We ran r2SCAN meta-GGA on K2HfTaO6 (P4/mmm) and found that its mean atomic volume is 13.5 Å3/atom. When La2AlSi2 (Immm) is calculated with GAM, the mean atomic volume is 21.1 Å3/atom. We ran GGA-PBEsol on Ba2HgSbBi (Cmc21) (-1.5% biaxial strain in the (001) plane) and found that its mean atomic volume is 36.9 Å3/atom. We ran HSE06 hybrid DFT on Np (P4/nmm) (+3.6% biaxial strain in the (001) plane) and found that its mean atomic volume is 18.4 Å3/atom. In experiments on unstrained Np (Pnma), the volume is 19.22 Å³/atom (diffraction).